Calculated properties

formula	symmetry	system	theory	remark	result	experiment
copper	-	-	GFN1-xTB (tight binding)	-	volume 14.0 A^3/atom	volume 11.50 Å³/atom (diffraction)
Co3HfSi4	#6	-	DFT (LDA)	-	volume 12.0 A^3/atom	-
HfTiGe2	Amm2	+3% biaxial strain in the (001) plane	SCAN	-	N(E) within ~0.2 eV of EF 0.436 states/eV per atom	-
vacancy-ordered double perovskite cesium tellurium chloride	#225	under uniaxial strain of -1.5% in the [110] direction	revPBE	doubtful	harmonic average of the effective mass of holes over crystal directions 2.111 m_e	-
AlB2P3	#44	-	DFT (PBEsol)	-	K0 131 GPa	-
Mo2Si4Ta3Zr3	#38	[100]–[001] shear strain: +3.6%	DFT (r2SCAN)	-	mean nearest-neighbour distance 2.611 Å; distance from tantalum to the closest atom in its first coordination shell 2.601 Å; d_max from Ta to its first coordination shell 3.357 Å	-
BrClK2	#166	under uniaxial strain of +1.5% in the [11-20] direction	DFT (PBE)	without LO-TO splitting	highest-frequency Γ mode without LO–TO splitting 141 1/cm	-
AlZn	#51	-	DFT (PBE)	-	ρ 4.730 g/cm^3; mean nearest-neighbour distance 2.753 Å; lattice parameter along the a axis 4.802 Å; unit-cell parameter b 2.863 Å; length of lattice vector c 4.717 Å; average Al-site bond length (12 nearest neighbors) 2.844 Å	-
AsF8Ta	#65	under 1.5 GPa	r2SCAN+rVV10	-	theoretical lowest direct band-gap energy E_dir 2.956 eV	-
Co2RuCu	P-6m2	-	DFT (PBE)	-	N(E) within ~0.2 eV of EF 0.980 states/eV per atom; average Fermi velocity 3.160 10⁵ m/s; spin polarisation near the Fermi level -24.87 %; maximum local spin moment 1.266 μ_B; ħω_p (directional average) 5.492 eV; bare in-plane plasma frequency ωp,ab 5.725 eV	-
Mg2SnGeO6	R3	at 2 GPa	rigid-ion Morse (force field)	-	volume 10.5 A^3/atom	-
K4P2Zn	#20	-	DFT (PBEsol)	-	theoretical band gap Eg 1.19 eV	-